First-principles data

formula, space group, system, functional, remark, result, experiment
CoGa₄Al intermetallic, I4/mcm, -, r²SCAN, -, atomic volume 15 Å^3/atom, -
CaMg₅ intermetallic, P6̄2m, -, r²SCAN, -, total magnetic moment per atom 0.0 Bohr magnetons per atom, -
Fe₃PtN (iron platinum nitride), Pm3̄m, -, r²SCAN, -, K_0 218 GPa, -
Ba₂KIO₆, Fm3̄m, -, r²SCAN, -, atomic volume 16 Å^3/atom, -
Ti₃NbAl₂ intermetallic, P3̄m1, -, r2SCAN+DMFT at 600 K with a fixed double counting, -, "proportion of states on the magnetic ions at the poorer edge of the DMFT band gap, defined as 0 if the gap is absent or set by a broad band 0.00 %", -
ZrNi₄Sn intermetallic, F4̄3m, -, r2SCAN+DMFT at 600 K with a fixed double counting, -, "proportion of states on the magnetic ions at the poorer edge of the DMFT band gap, defined as 0 if the gap is absent or set by a broad band 0.00 %", -
In₃VO₆ (indium vanadium oxide), R3̄, -, spin-polarised G0W0 from HSE06, -, height of the lowest empty d state above the conduction band bottom from one-shot GW on top of HSE06 1.39 eV, -
Ag₂I₃Cl(1 0 0), P1̄, -, r2SCAN+rVV10, -, surface energy σ 0.2 J/m^2, -
Hf₂MoSi₂ (hafnium molybdenum silicide), P4/mbm, (1 1 1) face, r²SCAN, -, vacuum work function 4.3 eV, -
LiCuIn₂S₄ (lithium copper indium sulfide), I4̄, -, HSE, -, computed band gap 2.0 eV, -
cubic antiperovskite SnCa₃O, -, -, r2SCAN+rVV10, -, total magnetic moment per atom 0.0 Bohr magnetons per atom, -
Li₂S₂O₇, Pnma, -, evGW0, -, computed band gap 10.5 eV, -
Cs₂RbYBr₆ (cesium rubidium yttrium bromide), Fm3̄m, (2 1 0) face, r2SCAN+rVV10, perhaps lowered by a distortion, surface energy σ 0.2 J/m^2, -
Mn₆Co₅Ga intermetallic, Cmmm, -, "derived from a Pourbaix diagram (r2SCAN, with tabulated energies of ions and oxides)", -, maximum Pourbaix decomposition energy per Co atom at pH 14 from −0.2 to 0.2 V 2.612 eV, -
Pt₉In₂Bi intermetallic, P4/mmm, (1 1 1) face, r²SCAN, -, surface energy σ 1.5 J/m^2, -
NaPF6, Fm-3m, (210) surface, r2SCAN+rVV10, -, surface energy σ 0.2 J/m^2, -
PbCrO₄B, Pnma, -, r2SCAN+U, -, K_0 87 GPa, -
HfMnFe₄ intermetallic, F4̄3m, -, r²SCAN, -, shear modulus μ 78 GPa; Young's modulus (Y) 196 GPa, -
MgHf2, P63/mmc, -, derived from VASP (r2SCAN) and from the RPA on formation and cohesion (on r2SCAN's orbitals), -, formation energy difference (RPA − DFT) 0.00 eV atom⁻¹, -
LiSbS, P4/nmm, -, r2SCAN+rVV10, -, formation energy from the elements -0.8 eV atom⁻¹, -
Ru₂VIn intermetallic, Fm3̄m, -, r²SCAN, -, computed band gap 0.0 eV, -
CaTi₃O₇ (calcium titanium oxide), Pnma, (1 0 0) face, r2SCAN+U, -, surface energy σ 0.6 J/m^2, -
L12 Ni₃Ge, Pm3̄m, -, "r2SCAN, harmonic", -, "min ω_opt(Γ) (r2SCAN, < 0 if imaginary) 170 cm^-1; highest Γ-point phonon frequency without LO-TO splitting (r2SCAN) 297 cm^-1; lowest wavenumber of the cell-doubling phonons calculated with r2SCAN (negative if imaginary) 92 cm^-1; phonon ω_min (r2SCAN, negative if imaginary, else 0) 0 cm^-1; phonon cutoff frequency from r2SCAN 311 cm^-1; first moment of the normalized r2SCAN phonon density of states 194 cm^-1", -
Ta₂V₂C₃ (tantalum vanadium carbide), C2/m, (1 0 1) face, r²SCAN, -, vacuum work function 3.6 eV, -
Co₂Al₃ intermetallic, I4/mmm, -, r²SCAN, -, "ħω_p (minimum over directions) 1.48 eV; largest principal value of the plasma frequency tensor 4.43 eV; ħω_p,a 4.43 eV; plasma energy along the b direction 4.43 eV; unscreened plasma frequency along c 1.48 eV; √⟨v_F²⟩ 5.06 10⁵ m/s", -
skutterudite NiSb₃, -, -, "PBEsol+DMFT at 600 K with a fixed double counting, paramagnetic", -, "DMFT-calculated electronic gap of the paramagnet 0.0 eV; m*/m_band (DMFT) 1.12; linear specific-heat coefficient γ (DMFT, per f.u.) 6.7 mJ/(mol K²); max. local √⟨m_z²⟩ (DMFT) 0.98 Bohr magnetons; largest long-time local moment (z component, paramagnetic DMFT) 0.08 Bohr magnetons", -
Zr3GeO8, I-42m, -, HSE, -, computed minimum direct energy gap 5.93 eV, -
gold(III) phosphate, C2/c, -, HSE, -, computed band gap 3.6 eV, -
Ba2RhGe, P21/m, "double counting: fixed, bands: pbesol, kelvin: 600", "PBEsol+DMFT at 600 K with a fixed double counting, paramagnetic", -, "DMFT-calculated electronic gap of the paramagnet 0.0 eV; m*/m_band (DMFT) 1.06; linear specific-heat coefficient γ (DMFT, per f.u.) 6.0 mJ/(mol K²); long-lived local magnetic moment (DMFT) 0.10 Bohr magnetons; DMFT instantaneous local magnetic moment 1.042 Bohr magnetons", -
Ta₂O₉Te₂(0 0 1), P2₁/c, -, r²SCAN, -, surface energy σ 0.9 J/m^2, -
LiBeN, P21/c, -, r²SCAN, -, atomic volume 8 Å^3/atom, volume 8.58 Å³/atom (diffraction)
CaRh₃Sn₂ intermetallic, P6/mmm, -, r²SCAN, -, total magnetic moment per atom 0.0 Bohr magnetons per atom, -